Computed values

orthorhombic KLaTi2O6 (Pmm2); PBEsol; crystallographic density D_x 5.208 g/cc; average nearest-neighbor distance 2.086 angstrom; a-axis length 3.886 angstrom; length of lattice vector b 7.804 angstrom; length of lattice vector c 3.887 angstrom; average La-site bond length (8 nearest neighbors) 2.638 angstrom
wurtzite AlAs (P63mc); revTPSS; volume 23 Å³ per atom [experiment: AlAs (F-43m): volume 22.67 Å³/atom (diffraction)]
trigonal Al3As2P (P3m1); PET-MAD-S 1.6+D3(BJ) (machine-learned potential) (remark: without LO-TO splitting); ω_max(Γ) 437 cm⁻¹
Mg4As2Se (P4/mmm); PBEsol; E_f -0.5 eV/atom
rhombohedral SnSi3 (R3m), +1.5% uniaxial strain along [11-20]; PBEsol; volume 24 Å³ per atom
orthorhombic W2MoO9 (Cmmm), -1.5% uniaxial strain along [010]; vdW-DF2 (remark: doubtful: the gap is so narrow that the bands may be inverted); orientationally averaged effective hole mass (harmonic average) 1.946 m_e
orthorhombic Fe2RhCo (Cmmm); PBE; total magnetic moment per atom 2.1 Bohr magnetons per atom
Si2GeSn (P3m1); PET-MAD-S 1.6 (machine-learned potential); volume 24 Å³ per atom